DFT results

When an atomically thin sheet of 6R-lead iodide (thickness 1 layer) is calculated with HSE06 hybrid DFT, the ionisation energy is 6.91 eV. When TaC (Fm-3m) is measured, the work function is 3.7 eV (vacuum work function). When the (110) surface of TaC (space group F-43m) (5.1 Å film) is calculated with DFT (PBEsol), the WF is 4.09 eV. We ran WC on K$_\text{i}^{0}$ in antifluorite potassium sulfide (K-rich environment, 24 atoms per supercell) (remark: doubtful: it includes the strain energy of another functional's geometry) and found that its formation energy is 1.21 eV. When S$_\text{P}$ (site 2 of 2) in Al$_{4}$P$_{3}$As (space group Amm2, #38) (1 out of 18) is calculated with DFT (PBEsol), the calculated largest energy gap near the Fermi level is 1.129 eV and the calculated E$_{gap}$ (HOMO-LUMO) is 0.000 eV. Measurements on IrSi (Pnma) find a formation enthalpy of -134 kJ/mol (298 K). When MnP-type iridium monosilicide (space group Pnma, #62) is calculated with DFT (PBE) (remark: doubtful: it includes the strain energy of another functional's geometry), the formation enthalpy is -0.66 eV atom⁻¹. We ran DFT-LDA on the cubic dititanium carbide(001) surface (thickness t = 4.3 Å) and found that its electron affinity is 3.92 eV. When V$_\text{In}^{0}$ in InNi$_{2}$La$_{2}$ (space group P4/mbm, #127) (relative to the pure elements, supercell of 30 atoms) is calculated with r2SCAN meta-GGA, the formation energy is 1.65 eV. We ran DFT (PBE) on CoMnS$_{2}$ (space group R$\bar{3}$m, #166) and found that its mean atomic volume is 14.7 A^3/atom. When the (001) surface of TiGeSi (space group C2/c) (6.5 Å film) is calculated with DFT (PBEsol), the density of electronic states g(E) within roughly 0.2 eV on either side of the Fermi level is 0.953 states/eV per atom. Experimentally, ZrO2 (phase not stated) has an electron affinity of 2.4 eV. We ran revTPSS on the (100) facet of zirconia (ZrO$_{2}$) (space group P4$_{2}$/nmc, #137) (thickness t = 16.3 Å) and found that its electron affinity is 2.10 eV. Experiment gives undoped Bi2Se3 (tetradymite, R-3m) a band gap of 0.27 eV (298 K). We ran DFT-LDA on Cr$_\text{Bi}$ (site 1 of 2) in bismuth selenide (Bi$_{2}$Se$_{3}$) (space group Pnma, #62) (12.5% Cr doping) and found that its calculated largest energy gap near the Fermi level is 0.436 eV and its calculated E$_{gap}$ (HOMO-LUMO) is 0.436 eV. When Ga$_{2}$AlB$_{3}$P$_{6}$ (space group Cm, #8) is calculated with DFT (PBE) (remark: doubtful), the CBM effective mass is 0.33 m_0. When the L10 PtNi(110) surface (thickness t = 9.5 Å) is calculated with DFT (PBEsol), the E$_{surf}$ is 2.45 J m⁻². We ran DFT-LDA on an atomically thin sheet of Sc$_{2}$SeTe$_{2}$ (space group R$\bar{3}$m, #166) (2-layer) and found that its WF is 5.36 eV. We ran DFT (PBEsol) on the Ni$_{4}$WTi(100) surface (space group C2/m, #12) (thickness t = 11.6 Å) and found that its WF is 4.98 eV. We ran DFT (PBEsol) on SnTlCsCl$_{6}$ (space group F$\bar{4}$3m, #216) and found that its formation enthalpy is -1.32 eV atom⁻¹. When Nb substituting for Zr in a sheet of ZrTiTe4 (25% Nb) is calculated with DFT (PBEsol), the distance between the outermost atomic planes is 3.656 Å, the average distance from the dopant site to its 6 nearest neighbors is 2.793 Å and the per-atom area change ΔA/A$_{0}$ is -2.300 %. When HfSnSi2O8 (space group I-4m2) is calculated with DFT (PBEsol), the longitudinal wave speed c$_{L}$ in a polycrystal is 7.506 km s⁻¹, the polycrystalline shear wave velocity is 4.009 km s⁻¹ and the elastic Debye temperature θ$_{D}$ is 604.6 K. When AlGa$_{3}$Mg$_{2}$O$_{8}$ (space group Cm, #8) is calculated with r²SCAN0, the calculated largest energy gap near the Fermi level is 5.551 eV and the calculated E$_{gap}$ (HOMO-LUMO) is 5.551 eV. When Nb2W2S7Se (space group Pm) is calculated with PBE+D3(BJ), the formation enthalpy is -1.02 eV atom⁻¹. As measured, ZnMgO2 (alloy, P63mc) has a band gap of 4.5 eV (film). When the ZnMgO$_{2}$(110) surface (space group P4/mmm, #123) (thickness t = 8.6 Å) is calculated with PBE0@PBE (remark: doubtful: the step to a band edge, which was taken from another method's bands, may not hold here), the calculated energy band gap is 3.62 eV. We ran DFT-LDA on the Co$_{2}$Mn(0001) surface (space group P$\bar{3}$m1, #164) (thickness t = 6.0 Å) (remark: doubtful) and found that its WF is 5.22 eV. When Al$_\text{Sn}$ (site 2 of 2) in Sn$_{2}$CdMgO$_{6}$ (space group R3, #146) (25% Al doping) is calculated with DFT (PBEsol), the lattice parameter along the a axis is 5.305 Å, the c lattice constant is 14.31 Å, the average distance from the dopant site to its 6 nearest neighbors is 1.957 Å and the per-atom volume change ΔV/V$_{0}$ is -4.167 %. When Hf$_\text{Sn}$ in 2H-tin disulfide (-2.4% biaxial strain in the (0001) plane, 1/9 doping) is calculated with vdW-DF-C09 (remark: doubtful: it includes the strain energy of another functional's geometry), the energy of substitution is -3.15 eV.